First-principles data

CeZnIn (P63/mmc), +2.25% biaxial strain in the (11-20) plane
functional: DFT (PBEsol)
net spin moment: 0.3 μB/atom

Ag₂CoSiTe₄ (I4̄2m), +1.6% (001) biaxial strain
functional: DFT (r2SCAN)
net spin moment: 0.4 μB/atom

Fe₆Al₂PN (C2/m)
functional: hybrid DFT (HSE06)
net spin moment: 1.8 μB/atom

SnReSe4 (P2/m)
functional: DFT (LDA)
net spin moment: 0.1 μB/atom

Pt₂Pd₂Co₅ (C2/m)
functional: OFR2
net spin moment: 1.2 μB/atom

CoNi₇ (Fm3̄m)
functional: optB86b-vdW
net spin moment: 0.8 μB/atom

inverse Heusler Fe₂CoSi
functional: hybrid DFT (HSE06)
net spin moment: 1.6 μB/atom
lab value: saturation moment per atom 1.22 μB (polycrystal, 5 K, SQUID magnetometry at 5 T)

NiFe₂Se₄ (C2/m)
functional: DFT (PBEsol)
net spin moment: 0.2 μB/atom

mercury chromite (HgCr₂O₄) (I4₁/amd)
functional: r²SCAN+rVV10
net spin moment: 0.0 μB/atom

CoRu₂Au (P4/mmm)
functional: DFT (LDA)
remark: doubtful
net spin moment: 0.2 μB/atom

UPdIn (P6̄2m)
functional: DFT (PBEsol)
net spin moment: 0.8 μB/atom
lab value: saturation moment per atom 0.1 μB (ZrNiAl type, single crystal, square-up +-++- structure below 8.5 K, neutron diffraction)

MnPd (P4/mmm), +1.5% uniaxial strain along [001], other dimensions held
functional: DFT (LDA)
net spin moment: 0.0 μB/atom

FeSnPb (Ima2), at the lattice parameters of RuSnPb
functional: v2-sregTM
net spin moment: 0.7 μB/atom

MnAl₆Sn₂ (P6̄2m)
functional: hybrid DFT (HSE06)
net spin moment: 0.2 μB/atom

RbMnTe₂ (I4̄m2)
functional: DFT (LDA)
net spin moment: 1.0 μB/atom

layered lithium chromium oxide (R3̄m), AFM, alternating (112̄0) planes
functional: DFT (PBEsol)
net spin moment: 0.0 μB/atom